First-principles data

Within PBEsol, a neutral In vacancy in a sheet of InSb2Se (supercell size: 36 atoms, reference: pure elements) is found to have a defect formation enthalpy ΔH_f of 1.44 eV. Within optB88-vdW, monoclinic MnCoSi2 [C2/m] is found to have a N(E) within ~0.4 eV of E_F of 0.367 states/eV per atom. Within HISS, a (110) slab of Ir2ZnAl (about 13 Å thick, with scandium in place of the outermost iridium) is found to have a vacuum work function of 2.84 eV. An As atom occupying a Si lattice site in stannite-type Cu2ZnSiTe4 (sublattice concentration 1/4) was studied in HSE06 (remark: doubtful: it includes the strain energy of another functional's geometry), where its substitution energy equals 1.10 eV. Within PET-OMat-S (machine-learned potential), Ir5CoAl4 [P4/mmm] is found to have a VRH shear modulus G of 110.6 GPa, an E_Hill of 285.9 GPa, a C11 of 357.4 GPa, a C12 of 155.3 GPa, a C13 of 182.5 GPa and a C33 of 311.3 GPa. PbBi2S4 [R-3m] was studied in rVV10, where its volume equals 27.0 Å³/atom. Experimentally, PbBi2S4 (Pnma) has a volume of 25.19 Å³/atom (diffraction). A (100) slab of HfTiV2O8 (roughly 10 angstroms thick, using the ordered phase's crystallographic axes, outermost oxygen atoms replaced by selenium) was studied in HSE06 (remark: doubtful: the k-mesh, or the interpolation on it, may be too coarse), where its vacuum work function equals 5.97 eV. Within HSE06, a neutral Al antisite on the Ga site (site 1 of 4) in orthorhombic Ga4Al3As7 [Imm2] (periodic cell with 28 atoms) is found to have a calculated widest gap in the density of states around E_F of 1.943 eV and a calculated E_LUMO − E_HOMO of 1.943 eV. The (110) surface of MgAgP [F-43m] (8.6 Å film) was studied in HSE12s, where its E_vac − E_VBM equals 4.41 eV. The (101) surface of LaPd4In2 [I4/mmm] (8.7 Å film) was studied in PBEsol, where its N(E) within ~0.2 eV of E_F equals 0.495 states/eV per atom. Within r²SCAN+D3(BJ), a Cl atom occupying a Br lattice site in tetragonal YbOBr [P4/nmm] (sublattice concentration 1/8) is found to have an a of 3.724 angstrom, an average distance from the dopant site to its 17 nearest neighbors of 3.485 angstrom and an atomic volume change ΔΩ/Ω_0 of -1.205 %. A neutral Zn vacancy (next to 4 Se) in Hg2Zn3Se4Te [R3m] (40-atom cell, from the pure elements) was studied in PBEsol, where its defect formation enthalpy ΔH_f equals 2.64 eV. Au substituting for Pd (9-fold site) in CaPd4Ga6 [P-6m2] (1 in 12) was studied in HSE06, where its substitution energy equals 0.97 eV. Within r²SCAN+D3(BJ), a neutral Sc vacancy in tetragonal Sc2AgGa2 [P4/mbm] (supercell size: 30 atoms, reference: pure elements) is found to have a defect formation enthalpy ΔH_f of 3.33 eV. Within r2SCAN, a (100) slab of tetragonal YMn2GeSi [I4mm] (t_film = 7.7 Å) is found to have a magnetic moment of 0.95 μB per atom. An In atom occupying a Ga lattice site (5-fold site) in orthorhombic Fr2Ga3 [Fmmm] (sublattice concentration 1/18) was studied in r²SCAN+D3(BJ)+SOC (remark: doubtful: it includes the strain energy of another functional's geometry), where its substitution energy equals 0.03 eV. V2Mo2Si7Ge [Cm] was studied in PBEsol, where its volume equals 13.1 Å³/atom. orthorhombic ordered Ga0.5Al0.5Sb [Pmn21] was studied in LAK (remark: doubtful: it includes the strain energy of another functional's geometry), where its ΔE_f equals -0.24 eV atom⁻¹. Within PET-OMAD-S+D3(BJ) (machine-learned potential), monoclinic Ga2Te5 [C2/m] is found to have a ΔE_f of -0.18 eV atom⁻¹. Within r2SCAN, a (110) slab of tetragonal ScHfCu [I4mm] (t_film = 11.1 Å) is found to have a vacuum work function of 3.39 eV. Within r2SCAN, a (100) slab of zircon-type TmVO4 (t_film = 3.5 Å) is found to have an E_vac − E_VBM of 7.08 eV. orthorhombic Cu8Zn4Al7Ga [Fmm2] was studied in r2SCAN, where its ΔE_f equals -0.16 eV atom⁻¹. Within BLYP, the (10-10) surface of SrIrRh2Ga4 [R-3m] (4.8 Å film) (remark: doubtful: the cells may differ in a second way, such as a distortion that only some of them made, so their differences needn't come from the stated change) is found to have a vacuum work function of 3.44 eV. Within HSEsol, a neutral Mn vacancy in Cs2MnSe2 [Ibam] (30-atom cell) (remark: not the ground state) is found to have a calculated widest gap in the density of states around E_F of 2.088 eV, a calculated E_LUMO − E_HOMO of 0.363 eV, a net spin magnetization integrated over the cell of 23 Bohr magnetons and a maximum local spin moment of 4.502 Bohr magnetons. tetragonal Ti4Ru5Sn [P4/mmm] was studied in r2SCAN, where its a equals 3.093 angstrom, its unit-cell parameter c equals 15.46 angstrom, its ρ_calc equals 9.152 g/cm³, its mean NN distance equals 2.667 angstrom and its closest atom–atom distance equals 2.651 angstrom. orthorhombic ScCuSnS3 [Cmc21] was studied in r²SCAN+SOC (remark: doubtful: it includes the strain energy of another functional's geometry), where its ΔE_f equals -1.15 eV atom⁻¹. Within r2SCAN, a Sn atom occupying a Sb lattice site in tetragonal K2CaCdSb2 [P-4m2] (sublattice concentration 1/8) is found to have a net spin magnetization integrated over the cell of 1 Bohr magnetons and a maximum local spin moment of 0.362 Bohr magnetons. A (101) slab of tetragonal NaAlPo2 [I4/mcm] (t_film = 10.7 Å) was studied in mBEEF, where its E_vac − E_VBM equals 5.07 eV. Within r2SCAN, trigonal MgZn3Se3Te [P3m1] is found to have a hole effective mass (harmonic mean over directions) of 0.329 m_e. Within r2SCAN, a Zn atom occupying a Cu lattice site in tetragonal ZrCuGeAs [P4/nmm] (sublattice concentration 1/8) (remark: doubtful) is found to have a substitution energy of 0.49 eV. A Si atom occupying an Al lattice site (site 5 of 5) in rhombohedral TiNiAl5 [R3m] (sublattice concentration 1/20) was studied in PBEsol, where its N(E) within ~0.4 eV of E_F equals 0.515 states/eV per atom. Within r2SCAN, a (100) slab of MoAlSb (about 9 Å thick, with gallium in place of the outermost aluminum) is found to have a vacuum work function of 4.51 eV.